Simulation summary

ordered Ba0.5Sr0.5O2 [C2/m] / r²SCAN0 / volume 15.2 Å³ per atom
Cr1 Nb1 S1 Se4 [P21/m] / r²SCAN+rVV10 / volume 21.0 Å³ per atom
F5 K2 Mo1 [C2/c] / r²SCAN+rVV10 / volume 17.1 Å³ per atom
Bi8 Ni3 Y4 [P-4m2] / r²SCAN+rVV10 / volume 25.1 Å³ per atom
Co1 Si2 Ti2 [C2/m] / DFT (r2SCAN) / volume 13.8 Å³ per atom
famatinite In0.25Ga0.75As / DFT (r2SCAN) / volume 24.1 Å³ per atom
beta-VO(SO4) [Pnma] / r²SCAN+U / volume 11.8 Å³ per atom [experiment: volume = 11.72 Å³/atom (diffraction)]
Hf1 Nb6 Ta5 [Immm] / DFT (r2SCAN) / volume 18.3 Å³ per atom
Ca7 Sc16 Se32 Ti1 [C2/m] / HSEsol / volume 24.4 Å³ per atom
Ca1 Ga2 O4 [Pna21] / hybrid DFT (HSE06) / volume 13.2 Å³ per atom [experiment: volume = 12.69 Å³/atom (diffraction)]
Ca1 O6 V3 [Immm] / DFT (r2SCAN) / volume 10.7 Å³ per atom
Ge3 Se2 Te1 [C2/m] / r²SCAN+rVV10 / volume 25.5 Å³ per atom
CaZnTeSe [R3m] / r²SCAN+rVV10 / volume 31.7 Å³ per atom
C4 Ta5 [I4/m], NSP calculation / DFT (r2SCAN) / volume 12.1 Å³ per atom
Bi1 Br1 Cd1 S2 [C2/m] / r²SCAN+rVV10 / volume 24.8 Å³ per atom [experiment: volume = 24.94 Å³/atom (293 K, diffraction)]
B4 Th1 [P4/mbm] / r²SCAN+rVV10 / volume 10.8 Å³ per atom [experiment: volume = 10.83 Å³/atom (diffraction)]
Mg2RhSi2 [C2/m] / DFT (r2SCAN) / volume 16.7 Å³ per atom
LiLaSb [P-6m2] / r²SCAN+rVV10 / volume 26.1 Å³ per atom
As1 S1 Sc3 [Pnma] / DFT (PBEsol) / volume 18.5 Å³ per atom
C1 Li2 Ni2 [P4/mmm] / r²SCAN+rVV10 / volume 10.9 Å³ per atom
InMo6Se4S4 [P1] / r²SCAN+rVV10 / volume 19.7 Å³ per atom
MgAl2Te4 [I-4] / r²SCAN+rVV10 / volume 32.3 Å³ per atom
Bi3 Pd12 Sn1 [P4/mmm] / DFT (r2SCAN) / volume 17.0 Å³ per atom
Cu2 Mg1 S1 Se3 Si1 [Cm] / DFT (r2SCAN) / volume 21.0 Å³ per atom